{"compound": "AuIr3", "space_group": "R-3m, no. 166", "method": "SevenNet-0 (machine-learned potential)", "volume [Å³ per atom]": 15}
{"compound": "RhLa2", "space_group": "R-3m, no. 166", "system": "(0001) biaxial strain, ε = -0.8%", "method": "HSE06", "volume [Å³ per atom]": 33}
{"compound": "Ta2BaP2", "space_group": "I4/mmm, no. 139", "method": "PET-OMat-S (machine-learned potential)", "volume [Å³ per atom]": 22}
{"compound": "SnAu4Pd", "space_group": "C2/m, no. 12", "system": "(010) biaxial strain, ε = +0.75%", "method": "LDA", "volume [Å³ per atom]": 17}
{"compound": "AlGaTeS2", "space_group": "Cmc2_1, no. 36", "method": "rVV10", "volume [Å³ per atom]": 24}
{"compound": "AlGaN2", "space_group": "R3m, no. 160", "system": "[11-20] axis strained uniaxially by +1%", "method": "r2SCAN+D3(BJ)", "volume [Å³ per atom]": 11}
{"compound": "AlGa3PAs3", "space_group": "R3m, no. 160", "system": "(11-20) biaxial strain, ε = +2.4%", "method": "PET-OMAD-S (machine-learned potential)", "volume [Å³ per atom]": 23}
{"compound": "ZnMg3O4", "space_group": "Imm2, no. 44", "system": "pressurized to 4 GPa", "method": "PET-OMat-S (machine-learned potential)", "volume [Å³ per atom]": 11}
{"compound": "Ru4Nb5Hf3", "space_group": "I4/mmm, no. 139", "system": "[001] axis strained uniaxially by -1%", "method": "r2SCAN+D3(BJ)-ATM+SOC", "volume [Å³ per atom]": 17}
{"compound": "ZnHfS3", "space_group": "R-3c", "method": "MACE-MPA-0 (machine-learned potential)", "volume [Å³ per atom]": 21}
{"compound": "SnK2Br4", "space_group": "C2/m, no. 12", "method": "r²SCAN", "volume [Å³ per atom]": 35}
{"compound": "CdZnSSe", "space_group": "Cm, no. 8", "system": "pressurized to 1.5 GPa", "method": "vdW-DF", "volume [Å³ per atom]": 26}
{"compound": "Al2GaB2Sb5", "space_group": "R3m, no. 160", "method": "r²SCAN", "volume [Å³ per atom]": 25}
{"compound": "Mo2V", "space_group": "P-3m1, no. 164", "method": "LAK", "volume [Å³ per atom]": 15}
{"compound": "PtSe2", "space_group": "C2/m, no. 12", "method": "rev-vdW-DF2", "volume [Å³ per atom]": 22, "experiment": "PtSe2 (P-3m1): volume = 20.18 Å³/atom (diffraction)"}
{"compound": "PdFrH2", "space_group": "Cmcm, no. 63", "method": "r²SCAN", "volume [Å³ per atom]": 23}
{"compound": "CdZnBa2", "space_group": "Fm-3m, no. 225", "method": "HSE06", "volume [Å³ per atom]": 37}
{"compound": "GaInS2", "space_group": "P3m1, no. 156", "method": "rVV10", "volume [Å³ per atom]": 25}
{"compound": "BaInGa3", "space_group": "I-4m2", "method": "HSE06", "volume [Å³ per atom]": 24}
{"compound": "CuAg2SbTe4", "space_group": "I-42m, no. 121", "system": "[100] axis strained uniaxially by +2%", "method": "PET-OMAD-S (machine-learned potential)", "volume [Å³ per atom]": 31}
{"compound": "zinc-blende GaN", "system": "[111] axis strained uniaxially by -3%", "method": "Tersoff (force field)", "volume [Å³ per atom]": 11, "experiment": "unstrained GaN (P63mc): volume = 11.52 Å³/atom (diffraction)"}
{"compound": "Cr3Si-type AlMo3", "method": "LDA", "volume [Å³ per atom]": 15}
{"compound": "PtSr2H4", "space_group": "I4/mmm, no. 139", "method": "r2SCAN+D3(BJ)", "volume [Å³ per atom]": 14}
{"compound": "Al2AgZn3", "space_group": "Pm, no. 6", "method": "GGA-PBEsol", "volume [Å³ per atom]": 15}